Compound	Space group	System	Functional	Result	experiment
Cd5ZnS6	R3, No. 146	-2% biaxial strain in the (0001) plane	PBEsol	lattice constant a 6.906 Å; lattice constant c 20.25 Å; density 4.882 g/cm³; mean distance to the nearest neighbour 2.422 Å; shortest distance from Zn to its first shell of neighbours 2.321 Å; longest distance from Zn to its first shell of neighbours 2.341 Å	-
SnGe2N4	R3m, No. 160	+0.8% biaxial strain in the (0001) plane	PBE	lattice constant a 6.116 Å; lattice constant c 14.99 Å; density 6.564 g/cm³; mean distance to the nearest neighbour 2.012 Å; shortest distance from N to its first shell of neighbours 1.960 Å; longest distance from N to its first shell of neighbours 2.164 Å	-
Ca2Hg3Ge	R-3m, No. 166	+3% uniaxial strain along [11-20]	PBE	lattice constant a 5.872 Å; lattice constant c 15.04 Å; density 8.194 g/cm³; mean distance to the nearest neighbour 3.095 Å; shortest distance from Ge to its first shell of neighbours 3.032 Å; longest distance from Ge to its first shell of neighbours 3.039 Å	-
ScTaO4	Cmc21, No. 36	-1.2% uniaxial strain along [100]	r2SCAN	lattice constant a 3.689 Å; lattice constant b 15.81 Å; lattice constant c 5.220 Å; density 6.326 g/cm³; mean distance to the nearest neighbour 1.952 Å; shortest distance from Sc to its first shell of neighbours 2.069 Å	-
ZrAlB4	Pmmm, No. 47	-	PBE	lattice constant a 3.112 Å; lattice constant b 3.422 Å; lattice constant c 5.322 Å; density 4.730 g/cm³; mean distance to the nearest neighbour 1.990 Å	-
TiHfO4	Cmmm, No. 65	-1.6% biaxial strain in the (001) plane	PBEsol	lattice constant a 6.516 Å; lattice constant b 6.569 Å; lattice constant c 3.128 Å; density 7.203 g/cm³; mean distance to the nearest neighbour 1.967 Å; shortest distance from O to its first shell of neighbours 1.924 Å	unstrained TiHfO4 (Pbcn): density 7.21 g/cm³
Zn3S2Te	P3m1, No. 156	+2% biaxial strain in the (0001) plane	LDA	lattice constant a 3.997 Å; lattice constant c 9.503 Å; density 4.899 g/cm³; mean distance to the nearest neighbour 2.352 Å; shortest distance from Te to its first shell of neighbours 2.530 Å; longest distance from Te to its first shell of neighbours 2.594 Å	-
SnGe4Se3Te2	R3m, No. 160	-	PBEsol	lattice constant a 4.073 Å; lattice constant c 51.03 Å; density 6.125 g/cm³; mean distance to the nearest neighbour 2.781 Å	-
InGa3As4	Cm, No. 8	+0.8% biaxial strain in the (100) plane	PBE	lattice constant a 15.39 Å; lattice constant b 4.172 Å; lattice constant c 7.230 Å; density 5.049 g/cm³; mean distance to the nearest neighbour 2.526 Å; shortest distance from As to its first shell of neighbours 2.490 Å	-
NiAuSi4	P4/mmm, No. 123	at 4.5 GPa	PBE	lattice constant a 3.856 Å; lattice constant c 6.176 Å; density 6.654 g/cm³; mean distance to the nearest neighbour 2.397 Å; shortest distance from Au to its first shell of neighbours 2.590 Å; longest distance from Au to its first shell of neighbours 2.590 Å	-
LiAlW2O8	P2, No. 3	-0.75% biaxial strain in the (100) plane	PBE	lattice constant a 4.613 Å; lattice constant b 5.612 Å; lattice constant c 4.862 Å; density 6.987 g/cm³; mean distance to the nearest neighbour 1.871 Å; shortest distance from O to its first shell of neighbours 1.812 Å	-
Pr3InO	Pm-3m, No. 221	-	PBEsol	lattice constant a 4.831 Å; density 8.150 g/cm³; mean distance to the nearest neighbour 2.616 Å	a = 4.982 Å (120 K, diffraction)